Formula & Symmetry & Case & observed & Theory & Mean atomic volume [A^3/atom] \\
\hline
TlInB2O6 & R-3 & -1% biaxial strain in the (11-20) plane & - & DFT-PBEsol & 10.8 \\
monoclinic ordered In0.5Ga0.5Se0.125S0.125Te0.75 & Pm & - & - & DFT-PBEsol & 25.2 \\
Ba2PdTe & R-3m & - & - & optB86b-vdW & 38.0 \\
Rh$_6$CoPt & Cmmm & - & - & MACE-MPA-0 (machine-learned potential) & 14.1 \\
Na$_3$SiTe$_3$ & C2/m & - & Na3SiTe3 (P21/c): volume 30.87 Å³/atom (diffraction) & DFT-HSE06 & 31.0 \\
Ag2ZnSiS2Te2 & C2 & - & - & DFT-PBEsol & 24.4 \\
Ti5Pd & P4/mmm & +1.6% uniaxial strain along [001] & - & DFT-PBEsol & 16.1 \\
C$_6$Br$_4$O$_6$Ru$_2$ & C2/m & at 8 GPa & - & r2SCAN+D3(BJ)-ATM & 15.1 \\
Hf$_3$SiO & Cmcm & at 1.5 GPa & - & DFT-PBEsol & 15.3 \\
ZrCu$_2$Sn & P6$_3$/mmc & - & - & PET-OMat-S (machine-learned potential) & 17.1 \\
Sc$_6$CrIr$_5$ & Immm & at 3 GPa & - & DFT-r2SCAN & 16.7 \\
BaSrRh2O6 & P3m1 & +2.4% biaxial strain in the (0001) plane & - & r2SCAN-L & 14.7 \\
Cs$_4$CrSe$_4$ & I-42m & - & - & DFT (LDA) & 36.6 \\
V15Ta & Cmmm & - & - & DFT-r2SCAN & 13.6 \\
Ni$_6$CuAgGa$_4$ & I4/mmm & +1% biaxial strain in the (100) plane & - & DFT-PBEsol & 12.1 \\
Sc$_2$SSe$_2$ & R3m & - & - & rev-vdW-DF2 & 23.1 \\
Cs$_2$CrBr$_6$ & Fm-3m & - & - & DFT-r2SCAN & 34.3 \\
GaAl$_7$P$_2$As$_6$ & Pm & - & - & DFT-PBEsol & 22.2 \\
MgK$_2$SnS$_4$ & P-42m & - & - & OFR2 & 29.2 \\
Sr2In6Ge & P-3m1 & - & - & DFT-r2SCAN & 27.6 \\
C$_3$H$_9$Br$_2$IS & C2/c & - & volume 15.46 Å³/atom (293 K, diffraction) & DFT-HSE06 & 17.0 \\
Si & Cmcm & - & Si (Fd-3m): volume 20.02 Å³/atom (300 K, diffraction) & rev-vdW-DF2 & 16.1 \\
Ir$_3$Ge$_4$ & R-3m & - & - & optPBE-vdW & 17.4 \\
PbGe3Te4 & Pm & - & - & DFT-HSE06 & 29.6 \\